formula	space group	system	functional	calculated minimum direct energy gap [eV]	lab value
potassium borohydride (KBH₄)	P4₂/nmc	(001) facet, 6.5 Å film	DFT-LDA	5.452	-
MgCN2	-	(11-20) film, about 8 Å thick, with Ba for the outermost Mg	HISS+SOC	3.254	-
BeGeN₂	Pna2₁	(010) facet, 5.9 Å film	r2SCAN meta-GGA	2.861	bulk BeGeN2 (Pmc21): band gap = 4.9 eV (powder, diffuse reflectance)
SrMg₂O₃	Immm	-	HISS+SOC	5.972	-